[PBEsol on HSE06 bands + spin-orbit coupling] wurtzite CdS: μn (directional avg., T = 300 K) = 386.7 cm2/V·s, electron mobility in the ab plane at 300 K = 390.5 cm2/V·s, c-axis electron mobility at 300 K = 379.0 cm2/V·s, μn (∥ stress, 300 K) = 379.0 cm2/V·s, mean electron mobility transverse to the applied stress at 300 K = 390.5 cm2/V·s, μp at 300 K (isotropic average) = 23.91 cm2/V·s [lab value: electron mobility = 0.034 m²/(V s), or 340 cm²/(V s) (300 K, intrinsic), electron mobility = 265 cm²/(V s) (in the basal plane, 295 K, drift mobility, time of flight), hole mobility = 0.005 m²/(V s) (300 K, pure)]
[PBEsol on HSE06 bands + spin-orbit coupling] Al1 Hf1 Li1 Pd1 (No. 216): μn (directional avg., T = 300 K) = 64.54 cm2/V·s, μp at 300 K (isotropic average) = 141.8 cm2/V·s
[PBEsol on HSE06 bands + spin-orbit coupling] Ga2 In1 N4 Sc1 (No. 10) (remark: doubtful): μn (directional avg., T = 300 K) = 663.5 cm2/V·s, μn (∥ stress, 300 K) = 774.4 cm2/V·s, mean electron mobility transverse to the applied stress at 300 K = 608.0 cm2/V·s
[PBEsol on HSE06 bands + spin-orbit coupling] r-BN, +2% biaxial strain in the (0001) plane (remark: doubtful: the result may have an error that comes from the set-up or the analysis): μn (directional avg., T = 300 K) = 286.5 cm2/V·s, mean electron mobility in the plane of strain at 300 K = 344.5 cm2/V·s, μe at 300 K (⊥ strained plane) = 170.4 cm2/V·s [lab value: unstrained BN (cubic, F-43m): electron mobility = 200 cm²/(V s) (300 K)]
[PBEsol on HSE06 bands + spin-orbit coupling] Al2 In1 N1 P2 (No. 44), +1.5% biaxial strain in the (001) plane: μn (directional avg., T = 300 K) = 957.4 cm2/V·s, mean electron mobility in the plane of strain at 300 K = 838.8 cm2/V·s, μe at 300 K (⊥ strained plane) = 1194 cm2/V·s, μp at 300 K (isotropic average) = 103.3 cm2/V·s, mean mobility of holes parallel to the strained plane at 300 K = 120.2 cm2/V·s, out-of-plane hole mobility at 300 K (normal to the strain plane) = 69.36 cm2/V·s
[PBEsol on HSE06 bands + spin-orbit coupling] Al1 Ir1 Mg1 Ti1 (No. 216): μn (directional avg., T = 300 K) = 11.05 cm2/V·s, mean electron mobility in the plane of strain at 300 K = 11.05 cm2/V·s, μe at 300 K (⊥ strained plane) = 11.05 cm2/V·s, μp at 300 K (isotropic average) = 73.30 cm2/V·s, mean mobility of holes parallel to the strained plane at 300 K = 73.30 cm2/V·s, out-of-plane hole mobility at 300 K (normal to the strain plane) = 73.30 cm2/V·s
[PBEsol on HSE06 bands + spin-orbit coupling] ZrSnO4 (Cmmm): μn (directional avg., T = 300 K) = 179.6 cm2/V·s
[PBEsol on HSE06 bands + spin-orbit coupling] AuAlS2 (P42/m): μn (directional avg., T = 300 K) = 33.83 cm2/V·s, electron mobility in the ab plane at 300 K = 33.52 cm2/V·s, c-axis electron mobility at 300 K = 34.43 cm2/V·s, μp at 300 K (isotropic average) = 44.95 cm2/V·s, hole mobility perpendicular to the c axis at 300 K = 35.75 cm2/V·s, mobility of holes in the c direction at 300 K = 63.35 cm2/V·s